At the PBE level, KAg (P4/mmm) shows a calculated density of 3.466 g cm⁻³, a nearest-neighbor distance averaged over all atoms of 3.576 Å, a mean interatomic distance between potassium and its 12 nearest neighbouring atoms of 3.753 Å and a mean interatomic distance between silver and its 12 nearest neighbouring atoms of 3.753 Å.
According to PBEsol, Rb2PbSnCl6 (P4/m) has a calculated density of 3.629 g cm⁻³, a nearest-neighbor distance averaged over all atoms of 2.907 Å, a lattice parameter a of 7.608 Å, a length of lattice vector c of 5.609 Å and a mean interatomic distance between rubidium and its 8 nearest neighbouring atoms of 3.589 Å.
According to r2SCAN, CoRuPt2Ni4Si8 (Cm) has a calculated density of 8.082 g cm⁻³, a nearest-neighbor distance averaged over all atoms of 2.316 Å, a lattice parameter a of 10.54 Å, a unit-cell parameter b of 6.619 Å, a length of lattice vector c of 7.941 Å and a lattice angle β of the conventional cell of 131.5 degrees.
According to PBEsol, HfTi2GeO8 (Pm) has a calculated density of 3.875 g cm⁻³, a nearest-neighbor distance averaged over all atoms of 1.842 Å, a lattice parameter a of 5.952 Å, a unit-cell parameter b of 3.772 Å, a length of lattice vector c of 9.066 Å and a lattice angle β of the conventional cell of 91.49 degrees.
According to r2SCAN, potassium magnesium nickel fluoride (K2MgNiF6) (P4/mmm) has a calculated density of 3.606 g cm⁻³, a nearest-neighbor distance averaged over all atoms of 2.151 Å, a mean interatomic distance between nickel and its 6 nearest neighbouring atoms of 2.003 Å and a mean interatomic distance between magnesium and its 6 nearest neighbouring atoms of 1.983 Å.
According to PBE, cesium potassium selenide (CsKSe3) (Cmc21) has a calculated density of 3.741 g cm⁻³, a nearest-neighbor distance averaged over all atoms of 2.845 Å, a lattice parameter a of 8.109 Å, a unit-cell parameter b of 10.93 Å, a length of lattice vector c of 8.191 Å and a mean interatomic distance between cesium and its 8 nearest neighbouring atoms of 3.704 Å.
At the PBE level, Sn3SiGe4 (P-43m) shows a calculated density of 5.044 g cm⁻³, a nearest-neighbor distance averaged over all atoms of 2.555 Å, a lattice parameter a of 6.056 Å, a mean interatomic distance between silicon and its 4 nearest neighbouring atoms of 2.485 Å and a mean interatomic distance between tin and its 4 nearest neighbouring atoms of 2.671 Å.
At the PBE level, K3RbF2Cl2 (Pm) shows a calculated density of 2.211 g cm⁻³, a nearest-neighbor distance averaged over all atoms of 2.744 Å, a lattice parameter a of 6.010 Å, a unit-cell parameter b of 5.959 Å, a length of lattice vector c of 6.535 Å and a lattice angle β of the conventional cell of 90.06 degrees.
At the PBEsol level, GeCSi3 (Cm) shows a calculated density of 3.450 g cm⁻³, a nearest-neighbor distance averaged over all atoms of 2.028 Å, a lattice parameter a of 12.00 Å, a unit-cell parameter b of 3.557 Å, a length of lattice vector c of 8.765 Å and a lattice angle β of the conventional cell of 119.6 degrees.
At the r2SCAN level, Sc3In3Y2N8 (Pm) shows a calculated density of 6.261 g cm⁻³, a nearest-neighbor distance averaged over all atoms of 2.299 Å, a lattice parameter a of 5.730 Å, a unit-cell parameter b of 3.305 Å, a length of lattice vector c of 10.92 Å and a lattice angle β of the conventional cell of 99.46 degrees.
At the PBE level, Si4SnGe3 (Pm-3m) shows a calculated density of 4.841 g cm⁻³, a nearest-neighbor distance averaged over all atoms of 2.680 Å, a lattice parameter a of 5.360 Å, a mean interatomic distance between tin and its 6 nearest neighbouring atoms of 2.680 Å and a mean interatomic distance between germanium and its 6 nearest neighbouring atoms of 2.680 Å.
At the PBEsol level, Li4C2S5O (P1) shows a calculated density of 1.758 g cm⁻³, a nearest-neighbor distance averaged over all atoms of 1.787 Å, a lattice parameter a of 5.544 Å, a unit-cell parameter b of 5.856 Å, a length of lattice vector c of 7.780 Å and a mean shortest distance from O to any other atom of 1.262 Å.
According to r2SCAN, Mg2ZnCd3O6 (Cm) has a calculated density of 5.437 g cm⁻³, a nearest-neighbor distance averaged over all atoms of 2.034 Å, a lattice parameter a of 17.90 Å, a unit-cell parameter b of 3.367 Å, a length of lattice vector c of 5.870 Å and a lattice angle β of the conventional cell of 109.1 degrees.
At the PBE+D3(BJ) level, Sn2Te2SSe (Cm) shows a calculated density of 6.194 g cm⁻³, a nearest-neighbor distance averaged over all atoms of 2.763 Å, a lattice parameter a of 13.47 Å, a unit-cell parameter b of 3.980 Å, a length of lattice vector c of 6.867 Å and a lattice angle β of the conventional cell of 118.4 degrees.
According to PBEsol, hafnium zirconium titanium oxide (HfZr2TiO8) (I-4) has a calculated density of 6.855 g cm⁻³, a nearest-neighbor distance averaged over all atoms of 1.973 Å, a lattice parameter a of 5.010 Å, a length of lattice vector c of 10.36 Å, a mean interatomic distance between hafnium and its 4 nearest neighbouring atoms of 2.033 Å and a mean interatomic distance between titanium and its 4 nearest neighbouring atoms of 1.854 Å.
According to PBEsol, insizwaite (PtBi2) has a calculated density of 13.37 g cm⁻³, a nearest-neighbor distance averaged over all atoms of 2.780 Å, a lattice parameter a of 6.728 Å and a mean interatomic distance between bismuth and its 4 nearest neighbouring atoms of 2.843 Å. As measured, it has a density of 13.526 g/cm³ (pyrite, 298 K) and a = 6.683 Å (α, cubic, powder, X-ray diffraction).
At the PBEsol level, molybdomenite (PbSeO3) shows a calculated density of 7.104 g cm⁻³, a nearest-neighbor distance averaged over all atoms of 1.877 Å, a lattice parameter a of 4.487 Å, a unit-cell parameter b of 5.539 Å, a length of lattice vector c of 6.561 Å and a lattice angle β of the conventional cell of 106.6 degrees. Experiment gives it a density of 7 g/cm³ (monoclinic, 298 K) and a = 4.544, b = 5.514, c = 6.634 Å (single crystal, single-crystal X-ray diffraction, on the paper's own axes).
At the PBEsol level, Hf4AlGe (I422) shows a calculated density of 11.74 g cm⁻³, a nearest-neighbor distance averaged over all atoms of 2.761 Å, a mean interatomic distance between germanium and its 10 nearest neighbouring atoms of 2.790 Å and a mean interatomic distance between aluminum and its 10 nearest neighbouring atoms of 2.790 Å.
According to PBE, indium gallium phosphide (In5GaP6) (P31m) has a calculated density of 4.517 g cm⁻³, a nearest-neighbor distance averaged over all atoms of 2.498 Å, a lattice parameter a of 7.189 Å, a length of lattice vector c of 6.814 Å, a mean interatomic distance between gallium and its 4 nearest neighbouring atoms of 2.407 Å and a mean interatomic distance between indium and its 4 nearest neighbouring atoms of 2.576 Å.
According to r2SCAN, tantalum niobium tungsten oxide (TaNb2WO8) (P-1) has a calculated density of 8.116 g cm⁻³, a nearest-neighbor distance averaged over all atoms of 1.994 Å, a lattice parameter a of 4.952 Å, a unit-cell parameter b of 5.655 Å, a length of lattice vector c of 5.703 Å and a mean interatomic distance between niobium and its 6 nearest neighbouring atoms of 2.061 Å.
According to PBE, sodium copper silver oxide (Na6CuAgO4) (R-3) has a calculated density of 3.246 g cm⁻³, a nearest-neighbor distance averaged over all atoms of 2.119 Å, a lattice parameter a of 6.841 Å, a length of lattice vector c of 14.14 Å, a mean interatomic distance between copper and its 2 nearest neighbouring atoms of 1.818 Å and a mean interatomic distance between silver and its 2 nearest neighbouring atoms of 2.017 Å.
According to r2SCAN, Ca2ZrTiO6 (Fm-3m) has a calculated density of 4.137 g cm⁻³, a nearest-neighbor distance averaged over all atoms of 2.122 Å, a lattice parameter a of 7.969 Å and a mean interatomic distance between calcium and its 12 nearest neighbouring atoms of 2.818 Å.
According to PBEsol, ScInAlGaN4 (P2/m) has a calculated density of 6.243 g cm⁻³, a nearest-neighbor distance averaged over all atoms of 2.134 Å, a lattice parameter a of 5.326 Å, a unit-cell parameter b of 3.087 Å, a length of lattice vector c of 5.365 Å and a lattice angle β of the conventional cell of 109.5 degrees.
According to PBEsol, intermetallic Ti2RuOs (Fm-3m) has a calculated density of 11.29 g cm⁻³, a nearest-neighbor distance averaged over all atoms of 2.644 Å, a lattice parameter a of 6.106 Å, a mean interatomic distance between osmium and its 8 nearest neighbouring atoms of 2.644 Å and a mean interatomic distance between ruthenium and its 8 nearest neighbouring atoms of 2.644 Å.
At the r2SCAN level, La3AgGeS7 (P63) shows a calculated density of 4.873 g cm⁻³, a nearest-neighbor distance averaged over all atoms of 2.469 Å, a lattice parameter a of 10.49 Å, a length of lattice vector c of 5.874 Å and a mean interatomic distance between germanium and its 4 nearest neighbouring atoms of 2.219 Å. Measurements on it find a density of 4.966 g/cm³ (hexagonal, calculated from X-ray cell) and a = 10.36 Å (hexagonal).
At the PBE level, lithium tantalum niobium oxide (Li2TaNbO6) (R3) shows a calculated density of 5.879 g cm⁻³, a nearest-neighbor distance averaged over all atoms of 1.940 Å, a lattice parameter a of 5.187 Å, a length of lattice vector c of 13.96 Å, a mean interatomic distance between niobium and its 3 nearest neighbouring atoms of 1.903 Å and a mean interatomic distance between tantalum and its 3 nearest neighbouring atoms of 1.913 Å.
At the PBEsol level, In4Ga4As4BiSb3 (R3m) shows a calculated density of 5.812 g cm⁻³, a nearest-neighbor distance averaged over all atoms of 2.554 Å, a lattice parameter a of 8.668 Å, a length of lattice vector c of 21.24 Å, a mean interatomic distance between bismuth and its 4 nearest neighbouring atoms of 2.740 Å and a mean interatomic distance between antimony and its 4 nearest neighbouring atoms of 2.696 Å.
According to PBE, indium aluminum gallium nitride (In2AlGaN4) (Pm) has a calculated density of 5.869 g cm⁻³, a nearest-neighbor distance averaged over all atoms of 1.995 Å, a lattice parameter a of 5.859 Å, a unit-cell parameter b of 3.363 Å, a length of lattice vector c of 10.98 Å and a lattice angle β of the conventional cell of 90.16 degrees.
According to PBE, Li4Ag4SO3 (Imm2) has a calculated density of 4.736 g cm⁻³, a nearest-neighbor distance averaged over all atoms of 2.044 Å, a lattice parameter a of 3.967 Å, a unit-cell parameter b of 9.591 Å, a length of lattice vector c of 9.940 Å and a mean interatomic distance between oxygen and its 6 nearest neighbouring atoms of 2.085 Å.
According to PBE, Rb2HfI5Cl (I4mm) has a calculated density of 4.251 g cm⁻³, a nearest-neighbor distance averaged over all atoms of 3.039 Å, a lattice parameter a of 8.392 Å, a length of lattice vector c of 11.31 Å, a mean shortest distance from Cl to any other atom of 2.407 Å and a mean shortest distance from I to any other atom of 2.869 Å.
At the PBEsol level, K4AgAuSbAs (Cm) shows a calculated density of 4.416 g cm⁻³, a nearest-neighbor distance averaged over all atoms of 2.981 Å, a lattice parameter a of 7.879 Å, a unit-cell parameter b of 10.19 Å, a length of lattice vector c of 6.163 Å and a lattice angle β of the conventional cell of 90.51 degrees.
According to PBEsol, tin lead sulfide (SnPb3S4) (Pm-3m) has a calculated density of 7.130 g cm⁻³, a nearest-neighbor distance averaged over all atoms of 2.935 Å, a lattice parameter a of 5.870 Å, a mean interatomic distance between lead and its 6 nearest neighbouring atoms of 2.935 Å and a mean interatomic distance between tin and its 6 nearest neighbouring atoms of 2.935 Å.